compound, symmetry, system, functional, remark, result, expt.
SnWO5, No. 107, -, GGA-PBEsol, doubtful, effective mass of electrons 1.08 m_e, -
W3MoSe8, No. 44, +1% biaxial strain in the (001) plane, PBE+D3(BJ), -, maximum first-shell W–neighbour separation r_max 2.542 Å; ε_⊥ (normal to the (001) plane) -0.253 %, -
Nb3VC2, No. 156, +2.4% shear strain between [0001] and [11-20], GGA-PBE, -, average nearest-neighbor distance 2.145 Å; minimum first-shell distance around V 2.069 Å; maximum first-shell V–neighbour separation r_max 2.079 Å, -
Sn3Ge2, No. 127, +0.5% uniaxial strain along [110], LDA, -, volume per atom 23.0 Å3/atom, -
Ba2TiVS6, No. 164, +0.75% biaxial strain in the (0001) plane, PET-OMat-S (machine-learned potential), -, volume per atom 23.0 Å3/atom, -
NaInO2, No. 166, -, revPBE+D3(BJ), doubtful, hole effective mass (harmonic mean over directions) 1.533 m_e, -
HfSnGe2O8, No. 35, +2.25% biaxial strain in the (001) plane, LAK, -, strain energy 11.34 meV per atom; avg. in-plane stress (+ = tension) 7.389 GPa, -
W4Se5Te3, No. 8, -0.8% biaxial strain in the (100) plane, GGA-PBEsol, -, calculated smallest direct gap 0.866 eV, -
SnSi3Ge4, No. 156, +1% biaxial strain in the (11-20) plane, GGA-PBEsol, -, unit-cell edge length a 4.036 Å; c lattice constant 13.33 Å; ρ_calc 4.392 g/cm3; average nearest-neighbor distance 2.440 Å; minimum first-shell distance around Sn 2.529 Å; maximum first-shell Sn–neighbour separation r_max 2.603 Å, -
ReMoTe4, P-6m2, -, rev-vdW-DF2, -, ρ_calc 8.587 g/cm3; average nearest-neighbor distance 2.718 Å; unit-cell edge length a 3.593 Å; c lattice constant 13.71 Å; average distance from the Re site to its 6 nearest neighbors 2.694 Å, -
LaFeO3, No. 167, -, GGA-PBEsol, -, ρ_calc 7.202 g/cm3; average nearest-neighbor distance 2.035 Å; unit-cell edge length a 5.443 Å; c lattice constant 13.09 Å; average distance from the Fe site to its 6 nearest neighbors 1.932 Å, "LaFeO3 (orthorhombic, Pnma): density 6.63 g/cm³"
HfZrSe2Te2, -, freestanding sheet, BLYP, -, IP 4.69 eV, -
Sr2SiCO6, No. 155, +1% biaxial strain in the (0001) plane, PET-OMat-S (machine-learned potential), -, frequency of the lowest Γ-point optical mode (negative values denote imaginary frequencies) 78.72 1/cm, -
InGaAs2, No. 156, -, GGA-PBE, -, ρ_calc 5.198 g/cm3; average nearest-neighbor distance 2.556 Å; unit-cell edge length a 4.211 Å; c lattice constant 13.92 Å; average distance from the As site to its 4 nearest neighbors 2.590 Å, -
BAs, No. 194, -, LDA, -, frequency of the lowest Γ-point optical mode (negative values denote imaginary frequencies) 26.20 1/cm, -
Mg3ZnO4, No. 65, -, rigid-ion Morse (force field), -, Hill shear modulus 103.6 GPa; Hill-averaged Young's modulus 259.1 GPa; total energy with respect to the P4/mmm structure -0.55 meV per atom; isotropic Poisson ratio (VRH) 0.251; v_L (polycrystal) 8.352 km s⁻¹; transverse wave speed c_T in a polycrystalline solid 4.817 km s⁻¹, -
KO3Br, No. 160, "-3% biaxial strain in the (0001) plane, other dimensions held", GGA-PBE, -, frequency of the lowest Γ-point optical mode (negative values denote imaginary frequencies) 81.12 1/cm; mean clamped-ion dielectric constant 2.869; long-wavelength index of refraction (isotropic average) 1.694; double refraction (n_e − n_o) -0.137, "unstrained KO3Br (trigonal, R3m): refractive index 1.678 (at 589 nm, in the basal plane)"
ZrHfO4, No. 14, -2.25% uniaxial strain along [001], BLYP, -, calculated smallest direct gap 3.836 eV, -
willemite-II Si3N4, -, at 4 GPa, PBE+D3, -, volume per atom 9.6 Å3/atom, "Si3N4 (P63/m) at ambient pressure: volume 10.39 Å³/atom (200 K, diffraction)"
FeCo2F9, No. 1, -, r²SCAN, -, largest local magnetic moment (spin contribution) 4.220 μ_B, -
Pd3Ag3Sn2, No. 25, +1% biaxial strain in the (001) plane, GGA-PBE, doubtful, strain energy 1.235 meV per atom, -
TaW2HfSe8, P-6m2, -, LDA, -, N(E) within ~0.4 eV of E_F 0.310 states/eV per atom, -
HfZr3O8, No. 38, -, GGA-PBE, doubtful, hole effective mass (harmonic mean over directions) 1.587 m_e, -
CoCuSn2, Pmn21, -, r²SCAN, doubtful: it includes the strain energy of another functional's geometry, formation energy from the elements 0.16 eV/atom, -